First-principles data

formula	symmetry	functional	volume [Å³ per atom]	experiment
BaCaGa4	Imm2	DFT-r2SCAN	24	-
SrLa2PtO6	P21/c	DFT-r2SCAN	15	-
orthorhombic barium sulphate	Cmcm	DFT-r2SCAN	17	BaSO4 (Pnma): volume = 14.44 Å³/atom (diffraction)
hexagonal Y3NiAl3Sn2	P-62m	DFT-r2SCAN	21	-
low-temperature Co3Sn2	-	DFT-r2SCAN	15	-
monoclinic Ba4Bi2As	C2/m	r2SCAN+rVV10	41	-
monoclinic MgAu8In2	C2/m	DFT-r2SCAN	18	-
cubic TaNi3S4	P-43m	DFT-r2SCAN	19	-